DFT results

PBEsol run on ordered ZnS0.5Se0.5 (R3m), under uniaxial strain of -1.2% in the [0001] direction finished: lowest optical phonon at the zone centre (negative if imaginary) = 60.84 cm⁻¹, mean electronic relative permittivity = 6.709, long-wavelength refractive index (mean over directions) = 2.590
SevenNet-0 (machine-learned potential) run on face-centered cubic Au finished: volume = 18 Å³/atom; vs expt.: volume = 16.96 Å³/atom (diffraction)
HSEsol run on ordered GaSbS1.5Te1.5, 2D form finished: computed smallest direct gap = 1.140 eV
PBEsol run on tetragonal Ruddlesden-Popper Hf2Sr3O7, under uniaxial strain of +2% in the [110] direction finished: hole mass (harmonic mean over directions) = 1.374 m_e, energy relative to the unstrained cell = 3.370 meV/atom, uniaxial stress, positive in tension = 3.867 GPa